Calculated properties

PET-MAD-S 1.6+D3(BJ) (machine-learned potential) gives SrPdF6 [R-3m] a stiffness matrix element C44 of 34.06 GPa, a Poisson's ratio (Hill) of 0.328, a longitudinal wave velocity of the polycrystalline aggregate of 4.573 km s⁻¹, a polycrystalline transverse sound velocity of 2.316 km s⁻¹ and a Θ<sub>D</sub> (elastic) of 329.2 K. Experimentally, unstrained FeGe2 (I4/mcm) has an ordered moment of 1 μB (for Fe, 4.2 K, approximate). DFT-HSE06 gives CuAl2-type iron digermanide (biaxial ε<sub>∥</sub> = +2.4%, (110) plane) an electronic density of states near the Fermi level (within about 0.2 eV) of 0.263 states/eV per atom, a spin polarization P close to the Fermi level of 23.20 % and a maximum local spin moment of 2.821 μB. AM05 gives Co5 Ni1 [P4/mmm] (in the unit cell of Rh<sub>5</sub>Ni) an electronic density of states near the Fermi level (within about 0.2 eV) of 1.405 states/eV per atom, a spin polarization P close to the Fermi level of -75.01 % and a maximum local spin moment of 1.829 μB. BEEF-vdW predicts that Pb3SnSe2S2 [C2/m] (remark: doubtful) has a hole eff. mass (directional harmonic avg.) of 0.140 m_e. EAM (force field) predicts that Mo4Ag [P-1] has a volume per atom of 16.2 Å^3/atom. PET-MAD-S 1.6 (machine-learned potential) gives Bi1 Mg2 P1 Rb2 [P4mm] (remark: without LO-TO splitting) a highest-frequency Γ mode without LO–TO splitting of 290 1/cm. DFT-PBEsol gives As8 Cd1 Mg3 [C222] a volume per atom of 23.9 Å^3/atom. r2SCAN+rVV10 predicts that Al5 In1 P3 Sb3 [P3m1] (remark: doubtful: it includes the strain energy of another functional's geometry) has a ΔH<sub>f</sub> of -0.33 eV atom⁻¹. DFT-r2SCAN predicts that Ge1 La1 Ni1 [I4<sub>1</sub>md] has a lowest zone-center optical phonon frequency (negative if imaginary) of 58.78 1/cm. When AgInTe2 (I-42d) is measured, the volume is 33.02 Å³/atom (diffraction). PET-OMat-S (machine-learned potential) gives silver indium ditelluride [R3m] a volume per atom of 35.3 Å^3/atom. DFT-HSE06 gives W2V2Ge3Si5 [P4mm] a volume per atom of 13.5 Å^3/atom. SCAN+rVV10 predicts that Ca1 Mg3 [P6<sub>3</sub>/mmc] has a volume per atom of 26.6 Å^3/atom. DFT-PBEsol predicts that La2 Mn2 O3 Te2 [Immm] has a net spin moment of 0.00 μB per atom. mBEEF gives Au2 Pt3 [P-3m1] (biaxial ε<sub>∥</sub> = +1%, (11-20) plane) a calculated E<sub>g</sub> of 0.00 eV. DFT-r2SCAN predicts that Ba3 Ca3 S1 Se5 [Cm] has an orientationally averaged electronic relative permittivity ε<sub>r</sub>,∞ of 4.939 and a long-wavelength index of refraction (isotropic average) of 2.222. Experimentally, PdTe (P63/mmc) has a volume of 21.17 Å³/atom (diffraction). BEEF-vdW predicts that palladium monotelluride [Cmcm] has a volume per atom of 24.2 Å^3/atom.